{"formula": "strontianite (strontium carbonate)", "sg": "Pnma, No. 62", "xc": "rev-vdW-DF2", "bulk modulus [GPa]": 63, "measured": "bulk modulus 58 GPa (strontianite, diamond-anvil direct volume measurement)"}
{"formula": "KNb3O8 (potassium triniobate)", "sg": "Cmcm, No. 63", "xc": "LDA", "lattice constant a [Å]": 3.768, "lattice constant b [Å]": 20.817, "lattice constant c [Å]": 8.798, "measured": "a = 3.799, b = 21.16, c = 8.903 Å (diffraction, on the paper's own axes)"}
{"formula": "KCu4AsS4", "sg": "P21, No. 4", "xc": "HSE06", "formation energy [eV/atom]": -0.5}
{"formula": "spinel zinc thiochromite", "xc": "rVV10", "elastic constant C33 [GPa]": 131, "elastic constant C44 [GPa]": 46.2, "elastic constant C66 [GPa]": 46.2}